{"formula": "tetragonal titanium diantimonide (TiSb2)", "sg": "I4/mcm", "lab value": "bulk modulus 91 GPa (CuAl2-type, resonant ultrasound spectroscopy)", "xc": "PBE", "bulk modulus [GPa]": 89}
{"formula": "monoclinic ZrTiS6", "sg": "Pm", "xc": "HSE06", "calculated band gap [eV]": 1.5}
{"formula": "monoclinic indium niobate (InNbO4)", "sg": "P2/c", "xc": "r²SCANh", "calculated band gap [eV]": 4.7}
{"formula": "TbMnWO6", "sg": "P21", "xc": "r²SCAN+U", "energy of formation [eV per atom]": -2.7}
{"formula": "hexagonal Na6AuBi2", "sg": "P63/mcm", "xc": "r²SCAN", "energy of formation [eV per atom]": -0.3}
{"formula": "LiCuMnS2", "sg": "Pccm", "xc": "r²SCAN", "largest atomic moment [μB]": 3.98, "magnetisation [T]": 0.00, "lead of parallel spins over the best other order [meV per magnetic atom]": -246}
{"formula": "trigonal Rb2IrF6", "sg": "P-3m1", "xc": "r²SCAN", "net moment [μB per atom]": 0.0}
{"formula": "cryolite-type sodium hexafluorochromate(III)", "xc": "r²SCAN+U", "calculated least direct gap [eV]": 4.23}
{"formula": "tetragonal ScCo4As2", "sg": "P42/mnm", "xc": "r²SCAN", "largest atomic moment [μB]": 1.60, "magnetisation [T]": 0.74, "size of the spin polarisation at Fermi level [%]": 44, "lead of parallel spins over the best other order [meV per magnetic atom]": 14}
{"formula": "cuprite cuprous oxide", "lab value": "density 6.1 g/cm³ (cuprite, specific gravity), cohesive energy 1094.4 kJ/mol (298 K)", "xc": "r²SCAN", "density [g/cm³]": 6.21, "energy above competing phases [meV/atom]": 20, "cohesive energy [eV/atom]": 4.03}
{"formula": "orthorhombic HfZrFe2H6", "sg": "Amm2", "xc": "r²SCAN", "volume [Å³ per atom]": 8}
{"formula": "KLiZn2P2", "sg": "P-3m1", "xc": "PBE", "energy of formation [eV per atom]": -0.5}
{"formula": "orthorhombic TlSrTaO4", "sg": "Cmc21", "xc": "HSE06", "volume [Å³ per atom]": 16}
{"formula": "triclinic Zr8Mo4O15(O2)(PO4)8", "sg": "P1", "xc": "HSE06", "volume [Å³ per atom]": 16}
{"formula": "Mg2SbN3", "sg": "Cm", "xc": "r²SCAN", "energy of formation [eV per atom]": -0.5}
{"formula": "cubic TaTl3Po4", "sg": "I-43m", "xc": "DD-r²SCANH with spin-orbit coupling", "excess of the least direct gap over the band gap by DD-r2SCANH [eV]": 0.11}
{"formula": "RbLuO2", "sg": "R-3m", "lab value": "volume 15.98 Å³/atom (diffraction)", "xc": "r²SCAN", "volume [Å³ per atom]": 16}
{"formula": "PbSiO3", "sg": "Pcca", "lab value": "PbSiO3 (α): formation enthalpy -1147.1 kJ/mol (298 K)", "xc": "r²SCAN", "energy of formation [eV per atom]": -2.3}
{"formula": "trigonal Cs2(PF6)I", "sg": "P312", "xc": "r²SCANh", "energy of formation [eV per atom]": -2.8}
{"formula": "orthorhombic BiNiReO6", "sg": "Pna21", "xc": "r²SCAN+U", "largest atomic moment [μB]": 1.67, "magnetisation [T]": 0.00, "lead of parallel spins over the best other order [meV per magnetic atom]": -6}
{"formula": "rhombohedral MnFe2GeO6", "sg": "R3", "xc": "r²SCAN+U", "calculated least direct gap [eV]": 1.72}
{"formula": "CdCl2-type cobalt chloride", "lab value": "density 3.37 g/cm³ (298 K)", "xc": "r²SCAN+U+rVV10", "density [g/cm³]": 3.44, "energy above competing phases [meV/atom]": -424}
{"formula": "orthorhombic CsMn3CdAs3", "sg": "P2221", "xc": "r²SCAN", "density [g/cm³]": 5.27, "energy above competing phases [meV/atom]": 17, "cohesive energy [eV/atom]": 3.02}
{"formula": "orthorhombic Tl2PbO2", "sg": "Pna21", "xc": "r²SCAN+rVV10", "volume [Å³ per atom]": 23}
{"formula": "trigonal Ni2Al", "sg": "P-3m1", "xc": "derived from the RPA on formation and cohesion (on PBEsol's orbitals)", "heat of formation per weight by the RPA [kJ/g]": 0.842}
{"formula": "TlGdS2", "sg": "R-3m", "xc": "r²SCAN", "energy of formation [eV per atom]": -1.7}
{"formula": "LaGa2Si2", "sg": "R-3m", "xc": "r²SCAN", "shear modulus [GPa]": 37, "Young's modulus [GPa]": 93}
{"formula": "trigonal Co2Ir3Pd3", "sg": "P-3m1", "xc": "r²SCAN", "largest atomic moment [μB]": 2.23, "magnetisation [T]": 0.62, "size of the spin polarisation at Fermi level [%]": 20, "lead of parallel spins over the best other order [meV per magnetic atom]": 6}
{"formula": "C14 Laves phase KAu2", "sg": "P63/mmc", "xc": "PBE", "net moment [μB per atom]": 0.0}
{"formula": "hexagonal W3MoC4", "sg": "P-6m2", "xc": "r²SCAN", "density [g/cm³]": 13.88, "energy above competing phases [meV/atom]": 1, "cohesive energy [eV/atom]": 7.67, "states at Fermi level [per eV per atom]": 0.16}
{"formula": "rhombohedral Ho2Ni3Ge", "sg": "R-3m", "xc": "r²SCAN", "remark": "4f moments left out", "net moment [μB per atom]": 0.0}
{"formula": "tetragonal K2LiLuSb2", "sg": "P-4m2", "xc": "HSE06", "calculated least direct gap [eV]": 2.45}